Simulation summary

TiYO3 (space group R3c) by SevenNet-l3i5 (machine-learned potential) => V/N 12 Å^3/atom; vs measured: TiYO3 (Pnma): volume 11.55 Å³/atom (293 K, diffraction)
TiGeO4 (space group Cmmm) by PBE => V/N 10 Å^3/atom
HfTiZr2O8 (space group P-42m) by MACE-MPA-0 (machine-learned potential) => V/N 11 Å^3/atom
MoWS2Se2 (space group Pm) by PBE+D3(BJ) => V/N 19 Å^3/atom
SnSi3 (space group P3m1) by revTPSS => V/N 23 Å^3/atom
MgTaNbO6 (space group P-421m) by MACE-MPA-0 (machine-learned potential) => V/N 12 Å^3/atom
Ga7As3PSb3 (space group P1) by PBEsol => V/N 25 Å^3/atom
Ti3C2N (space group Immm) by PBEsol => V/N 10 Å^3/atom